Calculated properties

Compound	Space group	System	lab value	Method	Remark	Result
cadmium manganese telluride (Cd$_{3}$MnTe$_{4}$)	Pmm2	ε$_{biax}$ = +4.5% in the (001) plane	-	B3LYP	-	maximum spin magnetic moment on a single atom 4.452 Bohr magnetons
ordered MgS$_{0.6}$Se$_{0.4}$	R3m	-	-	PBE	-	enthalpy of formation -1.35 eV/atom
ordered W$_{0.5}$Mo$_{0.5}$O$_{3}$	P2$_{1}$/m	-	-	optB88-vdW	-	conduction-band effective mass 0.59 m0
lithium chromium oxide (LiCr$_{3}$O$_{8}$)	Pnnm	-1% [001] uniaxial strain	-	r2SCAN	not the ground state	total magnetic moment per atom 0.25 μB per atom
MoSSe	P$\bar{6}$m2	-	-	PBE+D3(BJ)	-	atomic volume 18.4 Å^3/atom
ordered W$_{0.5}$Mo$_{0.5}$	Cmme	ε$_{biax}$ = -2% in the (010) plane	-	EAM (force field)	-	atomic volume 15.4 Å^3/atom
TiPtSe$_{2}$Te$_{2}$	-	nanosheet, uniaxial strain ε$_{xx}$ = +2%, x ∥ shortest lattice vector	-	r2SCAN	-	unit-cell edge length a 3.820 angstrom; length of lattice vector b 6.245 angstrom; average nearest-neighbor distance ⟨d$_{NN}$⟩ 2.581 angstrom; out-of-plane distance between the outermost atoms 3.416 angstrom; minimum first-shell distance around Ti 2.515 angstrom; longest Ti–neighbour distance in the first coordination sphere 3.337 angstrom
fluorite calcium fluoride	-	+3% [001] uniaxial strain	-	PBEsol	-	E(ε) − E(0) 4.715 meV/atom; uniaxial stress σ (positive in tension) 4.208 GPa
yttrium indium aluminum nitride (YInAlN$_{3}$)	P3m1	ε$_{biax}$ = -2% in the (0001) plane	-	PBEsol	-	calculated bandgap energy 1.35 eV
lanthanum zirconium silicide (LaZr$_{3}$Si$_{4}$)	Pm	ε$_{biax}$ = -0.75% in the (001) plane	-	r2SCAN	-	longest Si–neighbour distance in the first coordination sphere 3.192 angstrom; out-of-plane strain normal to (001) 0.713 %
full-Heusler MnCo$_{2}$Ge	-	-	ordered moment 3.25 μB (for Mn, XMCD)	WC	-	electronic density of states near the Fermi level (within about 0.2 eV) 0.316 states/eV per atom; mean Fermi speed 5.098 10⁵ m/s; spin polarisation in the vicinity of the Fermi level 98.17 %; maximum spin magnetic moment on a single atom 2.962 Bohr magnetons
In5Cl9	R-3c	-1.2% biaxial strain in the (0001) plane	-	LAK	-	conduction-band effective mass 0.76 m0
PbCd$_{3}$Se$_{2}$Te$_{2}$	R3m	-	-	PET-MAD-S 1.6 (machine-learned potential)	-	atomic volume 27.1 Å^3/atom
manganese tetraboride	Immm	spins antiparallel between neighbouring (001) planes	-	PBEsol	doubtful	electronic density of states near the Fermi level (within about 0.4 eV) 0.174 states/eV per atom
Co$_{10}$Rh$_{5}$Ni intermetallic	Pm	-	-	r²SCAN+rVV10	-	total magnetic moment per atom 1.49 μB per atom
Fe$_{3}$Pt$_{2}$Co$_{3}$ intermetallic	P$\bar{4}$m2	ε$_{biax}$ = +0.5% in the (001) plane	-	PBE	-	atomic volume 12.7 Å^3/atom
ordered Mg$_{0.6}$Zn$_{0.4}$O	Immm	-	-	PBE+D3(BJ)	-	conduction-band effective mass 0.29 m0
yttrium indium nitride (YIn$_{3}$N$_{4}$)	C2/m	-	-	LAK	-	calculated bandgap energy 1.41 eV
rubidium lead iodide (RbPb$_{2}$I$_{5}$)	I4/mcm	-	-	PBEsol+D3	-	atomic volume 37.4 Å^3/atom
lanthanum yttrium oxide (La$_{3}$YO$_{6}$)	P3m1	+1% biaxial strain in (0001), no Poisson relaxation	-	PBE	doubtful	m$_{h}$* (harmonic average over directions) 3.448 m0
GeP$_{2}$Te$_{4}$	I$\bar{4}$m2	at a pressure of 3 GPa	-	PBEsol	-	unit-cell edge length a 5.533 angstrom; cell parameter along the c axis 11.07 angstrom; mass density 6.322 g/cm³; average nearest-neighbor distance ⟨d$_{NN}$⟩ 2.740 angstrom; ⟨d⟩ from the P site to its 6 NNs 2.756 angstrom
strontium titanium manganese oxide (Sr$_{2}$TiMnO$_{6}$)	P4/mmm	ε$_{biax}$ = +1.6% in the (001) plane	-	PBE	not the ground state	calculated bandgap energy 0.00 eV
lutetium scandium aluminum oxide (LuScAl$_{2}$O$_{6}$)	I$\bar{4}$2m	-	-	r2SCAN	without LO-TO splitting	highest-frequency Γ mode without LO–TO splitting 846 cm^-1
tungsten germanide (WGe)	P$\bar{6}$m2	-	-	PET-OMat-S (machine-learned potential)	-	enthalpy of formation 0.24 eV/atom
lead tin titanium oxide (Pb$_{2}$SnTiO$_{6}$)	Pmm2	+4.5% shear, axes [100] and [010]	-	GW (G0W0@PBEsol)	-	calculated smallest valence-to-conduction band gap at the same k-point 3.237 eV
ordered Sn$_{0.25}$Ge$_{0.75}$S$_{0.5}$Se$_{0.5}$	Pm	ε$_{biax}$ = +0.8% in the (001) plane	-	rev-vdW-DF2	-	atomic volume 23.6 Å^3/atom
AuAl5S8	F-43m	-	-	PBE	-	enthalpy of formation -0.93 eV/atom
MnGa$_{2}$SiO$_{6}$	P$\bar{6}$m2	in the MnGa$_{2}$GeO$_{6}$ lattice	-	PBE	-	electronic density of states near the Fermi level (within about 0.2 eV) 0.090 states/eV per atom; spin polarisation in the vicinity of the Fermi level 19.69 %; maximum spin magnetic moment on a single atom 4.446 Bohr magnetons
L12 Pt$_{3}$Ga	-	+4.5% [001] uniaxial strain	unstrained Pt3Ga (P4/mbm): volume 14.76 Å³/atom (diffraction)	PBE	-	atomic volume 15.5 Å^3/atom
tantalum vanadium oxide (TaVO$_{5}$)	P2/m	at a pressure of 15 GPa	-	PBEsol	-	unit-cell edge length a 6.126 angstrom; length of lattice vector b 3.499 angstrom; cell parameter along the c axis 7.299 angstrom; mass density 6.665 g/cm³; average nearest-neighbor distance ⟨d$_{NN}$⟩ 1.799 angstrom; minimum first-shell distance around O 1.662 angstrom
monoclinic aluminum niobate	-	-	-	PBE	-	conduction-band effective mass 1.28 m0
CaBi2SnO6	R-3	+1.5% biaxial strain in the (0001) plane, other dimensions held	-	WC	-	calculated bandgap energy 2.89 eV